First-principles data

Within SCAN, cubic Cu4 In1 Nb1 in F-43m is found to have a magnetic moment of 0.32 μB/atom. Within GFN1-xTB (tight binding), Ge3Si in P-4m2 (+1.5% uniaxial strain along [001]) (remark: doubtful: the gap is so narrow that the bands may be crossed or inverted) is found to have a calculated smallest direct gap of 0.299 eV. Within HSE06, monoclinic Fe1 O3 Sb1 in Pm (remark: not the ground state) is found to have a calculated band gap of 2.28 eV. BaAlGaB2O7 in R3 was studied in MGGAC, where its electron effective mass equals 0.57 m_e. Within v2-sregTM, CoRu2Cu in P4/mmm is found to have a magnetic moment of 0.27 μB/atom. tetragonal C1 Ga1 Sc2 Zr1 in P4/mmm was studied in PBEsol, where its elastic constant C33 equals 312.9 GPa, its elastic constant C44 equals 80.24 GPa, its Poisson's ratio (Hill average) equals 0.190, its longitudinal speed of sound in a polycrystal equals 7.026 km/s, its transverse speed of sound in a polycrystal equals 4.346 km/s and its elastic Debye temperature equals 550.5 K. Within HISS+SOC, rhombohedral Ag6 As2 O6 S1 Se1 in R3 is found to have a volume of 18.0 Å³/atom. Within GW (G0W0@HSE06), monoclinic ordered CsGeBr$_{0.5}$Cl$_{2.5}$ in Cm is found to have a calculated smallest direct gap of 4.943 eV. Within PBEsol0+SOC, orthorhombic Al4 Ge1 Hf1 O10 in Amm2 is found to have a calculated smallest direct gap of 6.775 eV. hexagonal Mo1 Pd3 in P6$_{3}$/mmc was studied in HSE06, where its density of states within about 0.4 eV of the Fermi level equals 0.626 states/eV per atom and its highest zone-centre vibration of the computed cell equals 242.0 cm⁻¹. tetragonal Sb2 Sc1 V2 Zr1 in I4mm was studied in PBEsol+DMFT, where its largest lasting moment of a d shell in the paramagnet equals 0.355 μB, its largest instantaneous moment of a d shell equals 1.940 μB and its mass enhancement of the quasiparticles equals 1.337. tetragonal Al1 In1 Se4 Sr1 in P4/nbm was studied in PBEsol, where its bulk modulus equals 31 GPa. cubic Cu1 In2 in Fm-3m was studied in MS2, where its volume equals 20.2 Å³/atom. trigonal Pt1 S1 Se1 in P-3m1 was studied in r²SCAN+D3(BJ), where its lattice constant a equals 3.634 Å, its lattice constant c equals 10.43 Å, its density equals 8.520 g/cm³ and its mean distance to the nearest neighbour equals 2.439 Å. Within PBEsol+D3(BJ), tetragonal As1 K1 Na2 O4 in I-42m is found to have a volume of 14.3 Å³/atom. Ba2SrPbSe4 in P2/m was studied in r²SCAN, where its volume equals 33.4 Å³/atom. tetragonal La6 O2 Pb3 in I4/mmm was studied in LDA, where its formation energy equals -1.55 eV/atom. Experimentally, SnSe (Fm-3m) has a volume of 27.27 Å³/atom (diffraction). Within optB88-vdW, alpha-SnSe in Pnma is found to have a volume of 28.6 Å³/atom. Ca2AuP in Fm-3m was studied in PBEsol, where its bulk modulus equals 61 GPa. Ga2SbSe4 in I4/m (on the lattice of Ga2SbS4) was studied in HSE06, where its density of states within about 0.2 eV of the Fermi level equals 0.534 states/eV per atom. orthorhombic B2 Ni1 Pt1 in Pmn2$_{1}$ was studied in PBEsol+DMFT, where its calculated band gap equals 0.00 eV. Within HSE06, trigonal Ni2 Pd1 Pt1 Si2 in P3m1 (remark: doubtful: it includes the strain energy of another functional's geometry) is found to have a formation energy of -0.56 eV/atom. Within HSE06, hexagonal Bi1 K2 Na1 in P6$_{3}$/mmc (-3% biaxial strain in the (0001) plane, other dimensions held) is found to have a lowest optical phonon at the zone centre (negative if imaginary) of 33.45 cm⁻¹. cubic Cu1 Hf1 Mn1 Rh1 in F-43m was studied in r²SCAN, where its magnetic moment equals 1.12 μB/atom. cubic Ag1 Ga1 Zr2 in Fm-3m was studied in PET-MAD-S 1.6 (machine-learned potential), where its volume equals 19.3 Å³/atom. Within HSE06, Sr2CAs2ClBr in Cm is found to have a lattice constant a of 8.938 Å, a lattice constant b of 5.453 Å, a lattice constant c of 8.958 Å, a density of 3.590 g/cm³, a mean distance to the nearest neighbour of 2.441 Å and a β of the conventional cell of 106.5 °. tetragonal Mo2 Nb2 Ta1 in I4/mmm was studied in PBEsol+SOC, where its calculated band gap equals 0.00 eV. triclinic Ag1 Cu1 In2 Se2 Te2 in P1 was studied in PBEsol, where its formation energy equals -0.29 eV/atom. Within PET-MAD-S 1.6 (machine-learned potential), hexagonal As1 Ti2 in P-62m is found to have a formation energy of -0.96 eV/atom. PtIr2 in P-3m1 was studied in MACE-MPA-0 (machine-learned potential), where its volume equals 14.7 Å³/atom. Within r²SCAN-L, trigonal Co6 N1 in P-31m is found to have a formation energy of 0.08 eV/atom. Within HSE06, triclinic ordered In$_{0.5}$Ga$_{0.5}$BiO$_{4}$ in P-1 is found to have a volume of 12.5 Å³/atom.